Crystal; Space group; Functional; Predicted lowest Ce³⁺ 4f → 5d excitation energy [eV]
AlLi3S4Sr; P21/m; PBEsol ΔSCF, scaled to measurement; 2.98